Simulation summary

compound & space group & system & method & remark & volume per atom [Å3/atom] & experiment \\
\hline
MoWZr2N4 & No. 8 & under biaxial strain of +0.5% in the (001) plane & PET-OMAD-S (machine-learned potential) & - & 11 & - \\
t-elemental selenium & - & under biaxial strain of -1% in the (0001) plane & r²SCAN+rVV10 & - & 26 & unstrained Se (P3121): volume = 27.26 Å³/atom (diffraction) \\
HgCdBr4 & No. 115 & under biaxial strain of +1.5% in the (001) plane & PET-MAD-S 1.6+D3(BJ) (machine-learned potential) & - & 33 & - \\
L12 Pt3Mn & No. 221 & external pressure of 6 GPa & SevenNet-l3i5 (machine-learned potential) & - & 15 & Pt3Mn (Pm-3m) at ambient pressure: volume = 14.80 Å³/atom (diffraction) \\
SnGe & No. 44 & uniaxial strain ε = -1% along [010] & GGA-PBEsol & - & 28 & - \\
SnIn2Ti12Si & No. 187 & - & GGA-PBEsol & - & 17 & - \\
δ-titanium(II) hydride & No. 225 & external pressure of 3 GPa & rev-vdW-DF2 & - & 7 & TiH2 (Fm-3m) at ambient pressure: volume = 7.42 Å³/atom (diffraction) \\
HfPbO2S & No. 123 & external pressure of 3 GPa & DFT-LDA & - & 16 & - \\
Al3ScN4 & No. 8 & - & GGA-PBEsol & - & 11 & - \\
Al2NiCo & No. 123 & external pressure of 6 GPa & PET-OMat-S (machine-learned potential) & - & 11 & - \\
GeSi3 & No. 156 & - & GGA-PBEsol & - & 21 & - \\
SiSn & No. 186 & - & GGA-PBEsol & - & 27 & - \\
BeCd3S2Se2 & No. 156 & - & RPBE & - & 25 & - \\
TaSiCSn & P3m1 & at 5 GPa & GGA-PBEsol & - & 16 & - \\
SiGe & No. 51 & under biaxial strain of -1% in the (010) plane & rSCAN & - & 21 & - \\
BiSbSe3 & Cc & - & PET-OMAD-S (machine-learned potential) & doubtful: it relaxed to a cell whose proportions differ from the given one's by over 8% & 27 & - \\
FeSrCO2 & No. 123 & - & GGA-PBE & - & 12 & - \\
AlGaAsSb & No. 160 & under biaxial strain of -0.8% in the (0001) plane & MACE-MPA-0 (machine-learned potential) & - & 26 & - \\
aluminium nitride & - & uniaxial strain ε = +1% along [1-100] & MEAM (force field) & - & 10 & unstrained AlN (P63mc): volume = 10.43 Å³/atom (diffraction) \\
Ni2Se3O8 & No. 15 & - & PBE+U & - & 14 & - \\
B1 magnesium monosulfide & - & - & CHGNet 0.3.0 (machine-learned potential) & - & 18 & volume = 17.61 Å³/atom (diffraction) \\
CdMnSb2S2 & No. 6 & - & GGA-PBEsol & doubtful & 22 & - \\
BiLaO3 & No. 161 & uniaxial strain ε = -1% along [0001] & SevenNet-l3i5+D3(BJ) (machine-learned potential) & - & 17 & - \\
YNbO4 & P21 & at 3 GPa & GGA-PBEsol & - & 12 & YNbO4 (C2/c) at ambient pressure: volume = 12.22 Å³/atom (diffraction) \\
cubic PbTiO3 & Pm-3m & started as Pmmm & PBE+U & - & 13 & PbTiO3 (P4mm): volume = 12.67 Å³/atom (158 K, diffraction) \\
potassium chloropalladite & No. 123 & under biaxial strain of +1.2% in the (100) plane & GGA-PBEsol & - & 29 & unstrained K2PdCl4 (P4/mmm): volume = 28.77 Å³/atom (diffraction) \\
pyrite-type tin(IV) oxide & - & under biaxial strain of -2% in the (111) plane & CHGNet 0.3.0 (machine-learned potential) & - & 11 & unstrained SnO2 (P42/mnm): volume = 11.91 Å³/atom (diffraction) \\
PtNiSi4 & R-3m & - & PET-OMat-S (machine-learned potential) & - & 15 & - \\
WMoGeSi3 & Cm & - & optB88-vdW & - & 14 & - \\
perovskite KZnF3 & Pm-3m & +1% uniaxial strain along [001] & PET-OMat-S (machine-learned potential) & - & 14 & unstrained KZnF3 (Pm-3m): volume = 13.29 Å³/atom (diffraction) \\
MoWN2 & No. 51 & - & DFT-LDA & doubtful: the cells may differ in a second way, such as a distortion that only some of them made, so their differences needn't come from the stated change & 10 & - \\
Ge2Sn & No. 44 & - & r²SCAN & - & 27 & - \\